DFT results

1. LiNiCr(PO4)2 (Pmma), temperature: 300: Boltzmann equation in r²SCAN+U mean fractional linewidth ⟨Γ/ω⟩ at room temperature from the r2SCAN+U phonon Boltzmann equation 4.45 %, coherence fraction κC/κL at room temperature (r2SCAN+U, BTE) 10.64 %
2. ScMo2B4P (P-6m2): r²SCAN ΔHf -0.7 eV atom⁻¹
3. Al3Si9O3N13 (P63/m): r²SCAN electronic part of the relative permittivity at the r²SCAN level 3.74
4. Lu4Ga2O9 (P21/c): HSE06 calculated band-gap energy 5.0 eV
5. SiO2 (C2/m): r²SCAN+U+rVV10 average volume per atom 14 A^3/atom [experiment: SiO2 (P3221): volume 12.55 Å³/atom (diffraction)]
6. LiSi2C2 (R-3m): TASK calculated band-gap energy 1.7 eV
7. Tl4In4(BH4)I7 (Pm): r²SCAN+rVV10 ΔHf -0.4 eV atom⁻¹
8. K12TaO6 (R-3): r²SCAN density 1.84 g/cm^3, energy above the convex hull of competing phases 65 meV per atom, cohesive energy per atom 3.21 eV atom⁻¹, density of states at the Fermi energy 0.26 per eV per atom